Computed values

Formula, Space group, Case, Functional, Remark, Result, measured
CoAuB2, Amm2, -, DFT-PBE, -, volume 10 Å³ per atom, -
ordered Zn0.25Cd0.75S0.75Se0.25, "P1, #1", P1 order with 42% unlike pairs, HSE06@PBE, -, calculated band gap 2.1 eV, -
Sr3Ti2MnO9, "P63/mmc, #194", -, PBE+U, -, lattice constant a 5.581 Å; lattice constant c 13.72 Å, -
CdSbSe3, "C2/m, #12", -, revPBE+D3(BJ), doubtful: it includes the strain energy of another functional's geometry, formation energy -0.2 eV per atom, -
SnZrGe2O8, "Pmm2, #25", -, PBE+D3(BJ), -, lattice constant a 3.217 Å; lattice constant b 3.673 Å; lattice constant c 11.18 Å; density 6.072 g/cm³; mean distance to the nearest neighbour 1.941 Å, -
La2AuCoSb4, P-4m2, -0.75% biaxial strain in the (001) plane, DFT (LDA), -, strain normal to the (001) plane 0.985 %, -
wurtzite InN, P63mc, "+3% biaxial strain in the (0001) plane, other dimensions held", PBE+D3, without LO-TO splitting, highest zone-center phonon 505 cm⁻¹, "InN (F-43m): highest zone-centre phonon = 457 cm⁻¹ (film, Raman scattering)"
ordered W0.5Mo0.5Se0.25Te1.75, "P3m1, #156", +2% biaxial strain in the (0001) plane, rev-vdW-DF2, -, volume 26 Å³ per atom, -
Ca3F2Br4, "I4/mmm, #139", -, DFT (r2SCAN), doubtful: it includes the strain energy of another functional's geometry, formation energy -2.8 eV per atom, -
ordered VTa0.5Nb0.5O4, "Imm2, #44", "-2.4% uniaxial strain along [010], other dimensions held", PET-OMat-S (machine-learned potential), -, "energy relative to the unstrained cell 9.324 meV/atom; uniaxial stress, positive in tension -11.04 GPa", -
ScCu2InO4, C2/m, -1.5% biaxial strain in the (010) plane, DFT-PBEsol, doubtful, hole mass (harmonic mean over directions) 2.740 m_e, -
AgGa3, "Cmmm, #65", -, DFT (r2SCAN), -, density 7.531 g/cm³; mean distance to the nearest neighbour 2.832 Å; lattice constant a 5.665 Å; lattice constant b 8.032 Å; lattice constant c 3.073 Å; mean distance from the Ga site to its 12 nearest neighbours 2.916 Å, -
Pb2FeNbO6, P4/mmm, -, DFT-PBEsol, -, density of states within about 0.2 eV of the Fermi level 0.313 states/eV per atom; spin polarisation near the Fermi level -47.22 %; largest spin moment on one atom 3.004 μB, "PbFe0.5Nb0.5O3 (alloy, rhombohedral perovskite, R3): ordered moment = 2.55 μB (polycrystal, for Fe, 4.2 K, neutron diffraction)"
ordered WGe0.2Si1.8, "Imm2, #44", -, PET-OMAD-S (machine-learned potential), -, formation energy -0.4 eV per atom, -
scandium niobate, "I-4m2, #119", -, DFT-PBE, -, formation energy -3.0 eV per atom, -
CoPd2Ni, "Cm, #8", -, DFT-PBE, -, density of states within about 0.2 eV of the Fermi level 1.237 states/eV per atom; mean Fermi velocity 2.511 10⁵ m/s; spin polarisation near the Fermi level -77.18 %; largest spin moment on one atom 1.977 μB, -
HgZn2SeTe2, "P3m1, #156", -, DFT (r2SCAN), -, hole mass (harmonic mean over directions) 0.134 m_e, -
pyrochlore Lu2Hf2O7, Fd-3m, -, DFT-PBE, -, calculated smallest direct gap 2.555 eV, -
β-tin nitride, "P63/m, #176", -, DFT (LDA), -, calculated smallest direct gap 0.244 eV, "Sn3N4 (Fd-3m): band gap = 1.6 eV (powder, soft X-ray absorption and emission spectroscopy)"
rutile ruthenium dioxide, -, at 4.5 GPa, PET-MAD-S 1.6 (machine-learned potential), -, volume 10 Å³ per atom, RuO2 (P42/mnm) at ambient pressure: volume = 10.46 Å³/atom (diffraction)
hcp zinc, "P63/mmc, #194", at 15 GPa, SCAN, -, density of states within about 0.2 eV of the Fermi level 0.163 states/eV per atom; mean Fermi velocity 12.37 10⁵ m/s, -
H2MnFeO4, "Pmc21, #26", -, hybrid DFT (HSE06), -, largest spin moment on one atom 4.171 μB, -
HfTiN2, P4/mmm, -1.6% uniaxial strain along [110], PET-OMat-S (machine-learned potential), -, "energy relative to the unstrained cell 4.272 meV/atom; uniaxial stress, positive in tension -8.169 GPa", -
PdNiGeSi, "Pm, #6", at 3 GPa, DFT (r2SCAN), -, volume 14 Å³ per atom, -
Sc2AlN3, "Immm, #71", +6.75% shear strain between [001] and [100], GW (G₀W₀@PBE), -, calculated smallest direct gap 2.724 eV, -
WPtS4, "P2/m, #10", -, rVV10, -, density of states within about 0.2 eV of the Fermi level 0.489 states/eV per atom, -
MgCo22C6, Fm-3m, -, DFT-PBE, -, lattice constant a 10.34 Å, -
InBPAs, R3m, -, DFT (LDA), -, volume 17 Å³ per atom, -
HfZrO4, Pmmn, "+1% uniaxial strain along [100], other dimensions held", DFT (LDA), doubtful, hole mass (harmonic mean over directions) 1.769 m_e, -
ordered In0.125Ga0.375Al0.5N, "Cm, #8", -, HSE03, -, calculated band gap 3.1 eV, -
ordered Mg0.5Cd0.5S, "R-3m, #166", -1.5% biaxial strain in the (0001) plane, DFT-PBE, -, static dielectric constant 23, -
ZrVP, "Pnma, #62", -, DFT-PBEsol, -, volume 15 Å³ per atom, volume = 15.39 Å³/atom (diffraction)